We ran HSE06 on SbNb2VO10 in Pm and found that its computed band gap is 1.72 eV. We ran HSE03 on SiO2 in P3_121, trigonal (at 9 GPa) and found that its computed band gap is 7.83 eV. Experimentally, SiO2 (hexagonal, P3121) at ambient pressure has a band gap of 8.9 eV (direct). When Cs3CoF6 in Fm-3m, cubic is calculated with HSE06 (remark: not the ground state), the computed band gap is 0.00 eV. We ran PBEsol on Hf3Si3N8 in Pm, monoclinic and found that its computed band gap is 2.14 eV. When monoclinic CuF2 (-1.5% uniaxial strain along [001]) is calculated with r2SCAN (remark: not the ground state), the computed band gap is 0.65 eV. When ordered Cd0.25Zn0.75Te in P-43m, cubic is calculated with PBEsol, the computed band gap is 1.01 eV. When Zn5Se2Te3 in R3m is calculated with PBE, the computed band gap is 0.44 eV. We ran HSE06 on Hg2ZnS3 in P3m1, trigonal (on the lattice of Cd2ZnS3) and found that its computed band gap is 1.01 eV. We ran PBEsol on Si3Ge2Sn in P3m1, trigonal (+2.4% biaxial strain in the (10-10) plane, other dimensions held) and found that its computed band gap is 0.00 eV. We ran PBEsol on zircon-type BTaO4 and found that its computed band gap is 3.55 eV. When ZrSiO4 in Cmmm is calculated with GW (G0W0@PBEsol), the computed band gap is 3.24 eV. When ZrSiO4 (I41/amd) is measured, the band gap is 7.1 eV (estimate from synchrotron-excited luminescence spectra). We ran MS2 on Zn3SSeTe in P3m1, trigonal and found that its computed band gap is 0.63 eV. We ran r2SCAN on BaSrZrSnO6 in F-43m, cubic (-1.2% biaxial strain in the (001) plane) and found that its computed band gap is 5.27 eV. We ran HSE06@PBE on GeHf5N8 in I-4, tetragonal and found that its computed band gap is 2.98 eV. When Ge3SiO8 in C2 (+1% biaxial strain in the (001) plane) is calculated with HSE06@PBE, the computed band gap is 5.75 eV. When MgCdHfGeO6 in R3, rhombohedral is calculated with PBE0@PBE, the computed band gap is 5.45 eV. We ran r2SCAN0 on BaSrZr2O6 in Pmm2 and found that its computed band gap is 5.97 eV. We ran PBEsol on MgLaScO4 in I4mm, tetragonal (on the lattice of MgLaLuO4) and found that its computed band gap is 2.69 eV. We ran HSE06@PBE on Bi3SbSTe5 in P1, triclinic (+0.75% shear strain between [010] and [100]) and found that its computed band gap is 0.61 eV. When InGaAl2O6 in P-3m1, trigonal is calculated with PBE0@PBE, the computed band gap is 5.08 eV. We ran HSE06@PBE on orthorhombic antiperovskite Ca3NAs and found that its computed band gap is 1.91 eV. When V5CN4 in R-3m, rhombohedral (at 6 GPa) is calculated with PBEsol, the computed band gap is 0.00 eV. We ran HSE06@PBE on SnC2O6 in C222 and found that its computed band gap is 4.28 eV. When CrMoO6 in Pm, monoclinic is calculated with LDA+U, the computed band gap is 1.23 eV. We ran PBEsol on TiSnS2Se2 in C2/m (+3% uniaxial strain along [010]) and found that its computed band gap is 0.00 eV. When HfZr3Ti2N6 in P-3m1, trigonal (+3% uniaxial strain along [11-20]) is calculated with LAK, the computed band gap is 0.00 eV. When Ni2InSb in Fm-3m, cubic is calculated with SCAN, the computed band gap is 0.00 eV. We ran PBEsol on W3SiC4 in P-43m, cubic and found that its computed band gap is 0.00 eV. When rutile-type ZrO2 (+3.6% biaxial strain in the (001) plane) is calculated with HSE06, the computed band gap is 5.06 eV. As measured, unstrained ZrO2 (phase not stated) has a band gap of 5.8 eV. When Au4Ga4S3Se5 in P3m1, trigonal is calculated with PBE+D3(BJ), the computed band gap is 0.00 eV. We ran PBE on MgGeN2 in P3m1, trigonal (remark: doubtful: the gap is so narrow that the bands may be crossed or inverted) and found that its computed band gap is 0.05 eV. When MgGeN2 (Pna21) is measured, the band gap is 4.28 eV (film, optical transmittance). When ordered Ge0.5Si0.5O2 in Cmmm, orthorhombic (+1% uniaxial strain along [100]) is calculated with GW (G0W0@PBE), the computed band gap is 5.47 eV.